## InCl3, sheet
DFT-r2SCAN results
CBM effective mass: 0.84 m_e

## NbNiSi4 in Amm2, at 4 GPa
DFT-PBE results
mean atomic volume: 13 Å³/atom

## PbGe2Te2Se in P1
DFT-PBEsol results
mean atomic volume: 28 Å³/atom

## Ge2SnSiO8 in Immm
PBE0@PBE results
computed energy gap: 4.6 eV

## HfZrSnSe6 in P3m1
PET-OMat-S+D3(BJ) (machine-learned potential) results
formation enthalpy: -1.0 eV/atom

## La5Sn3 in P63/mcm, on the lattice of La5Pb3
DFT-r2SCAN results
DOS near EF (about ±0.4 eV): 0.900 states/eV per atom

## TaWAl10 in P312, -2.4% uniaxial deformation along [11-20]
DFT-PBE results
computed energy gap: 0.0 eV

## PbCdTe2 in P-6m2, at 1.5 GPa
rev-vdW-DF2 results
unit cell dimension a: 4.500 Å
lattice parameter c: 17.76 Å
density: 6.128 g/cc
mean nearest-neighbor separation: 2.863 Å
smallest first-neighbour distance of tellurium: 2.745 Å
maximum distance from Te to its first-shell neighbors: 3.030 Å

## full-Heusler MnNi2Ge
DFT-PBEsol results
wavenumber of the lowest-lying optical phonon at the Brillouin zone centre (negative if imaginary): 138.2 cm-1

## AuScCl4 in C2/m
vdW-DF-C09 results
computed energy gap: 1.1 eV

## V6GeAl in Pm-3
SevenNet-0 (machine-learned potential) results
formation enthalpy: -0.2 eV/atom

## VRhCd2 in Fm-3m
DFT-PBE results
remark: doubtful
computed energy gap: 0.0 eV

## zinc-blende CuCl
DFT-PBEsol results
remark: doubtful
bulk modulus B: 67 GPa
experiment: bulk modulus 39.33 GPa (zincblende, single crystal, adiabatic, ultrasonic pulse)

## In2Ga2SSe3 in P3m1, +0.5% uniaxial deformation along [1-100]
PET-MAD-S 1.6+D3(BJ) (machine-learned potential) results
mean atomic volume: 26 Å³/atom

## InAl3O6 in R32, ordered R3 structure with 38% unlike-atom pairs
DFT-PBE results
hole eff. mass (directional harmonic avg.): 1.905 m_e
ΔE relative to the R3 ordered structure (50% unlike pairs): 2.962 meV per atom

## InScO3 in R32
SevenNet-l3i5 (machine-learned potential) results
remark: without LO-TO splitting
highest-frequency Γ mode without LO–TO splitting: 588 cm-1

## HfZrTiSiO8 in P2, under biaxial strain of -2% in the (100) plane
DFT-PBEsol results
remark: doubtful
hole eff. mass (directional harmonic avg.): 2.551 m_e

## lonsdaleite (C) in P63/mmc, -0.8% biaxial strain in the (0001) plane
non-SCC DFTB (tight binding) results
mean atomic volume: 6 Å³/atom
experiment: unstrained C (P63/mmc): volume 5.56 Å³/atom (diffraction)

## NbWS2Se2 in P3m1, (0001) plane strained biaxially by -2.4%, remaining dimensions unchanged
PBE+D3(BJ) results
mean nearest-neighbor separation: 2.462 Å
smallest first-neighbour distance of selenium: 2.530 Å
maximum distance from Se to its first-shell neighbors: 2.566 Å

## KMnO2 in I-42d
PET-OMat-S (machine-learned potential) results
GH: 20.83 GPa
modulus of elasticity (Hill average): 54.35 GPa
C11: 120.0 GPa
C12: 26.09 GPa
C13: 28.23 GPa
C33: 48.69 GPa

## Al3Ti2N3O4 in I-4m2, at a pressure of 8 GPa
DFT-r2SCAN results
DOS near EF (about ±0.4 eV): 0.304 states/eV per atom

## HfGe2SiO8 in P2/m
DFT-PBEsol results
density: 6.817 g/cc
mean nearest-neighbor separation: 1.871 Å
unit cell dimension a: 4.444 Å
cell parameter along the b axis: 2.922 Å
lattice parameter c: 9.002 Å
angle between the a and c axes of the conventional cell: 90.26 degrees

## B2 NiAl in Pm-3m, +2% uniaxial deformation along [110]
DFT-PBE results
mean atomic volume: 12 Å³/atom
experiment: unstrained NiAl (Pm-3m): volume 11.96 Å³/atom (diffraction)

## Mn5Si3 in P63/mcm, +2% uniaxial deformation along [11-20]
DFT-PBEsol results
mean atomic volume: 11 Å³/atom
experiment: unstrained Mn5Si3 (P63/mcm): volume 12.38 Å³/atom (diffraction)

## antiferrodistortive SrTiO3
DFT-PBE results
computed energy gap: 1.9 eV
experiment: band gap 3.25 eV (perovskite, single crystal, 8 K, time-gated photoluminescence)

## NiAuIn2 in P2/m, +1.5% biaxial strain in the (100) plane
PET-OMat-S (machine-learned potential) results
energy difference ΔE with respect to the unstrained lattice: 3.078 meV per atom
average of the two in-plane principal stresses (tension taken as positive): 1.622 GPa

## Mo2SeS3, sheet, +2.4% uniaxial strain along a shortest lattice vector, other dimensions held
DFT-PBEsol results
CBM effective mass: 0.45 m_e

## GeSi11 in Cm
PET-MAD-S 1.6 (machine-learned potential) results
mean atomic volume: 20 Å³/atom

## Au2AgInSn4 in Pmn21, at a pressure of 0.5 GPa
DFT-r2SCAN results
DOS near EF (about ±0.4 eV): 0.405 states/eV per atom

## KSnAs in P63mc
AM05 results
mean atomic volume: 32 Å³/atom
experiment: volume 31.13 Å³/atom (diffraction)

## GeAs2S2Te2 in Imm2
DFT-PBE results
density: 5.028 g/cc
mean nearest-neighbor separation: 2.461 Å
unit cell dimension a: 5.490 Å
cell parameter along the b axis: 5.711 Å
lattice parameter c: 11.41 Å
mean bond length between the As site and its 6 nearest neighbours: 2.830 Å

## Fe5CdO8 in F-43m
DFT-PBE results
mean atomic volume: 11 Å³/atom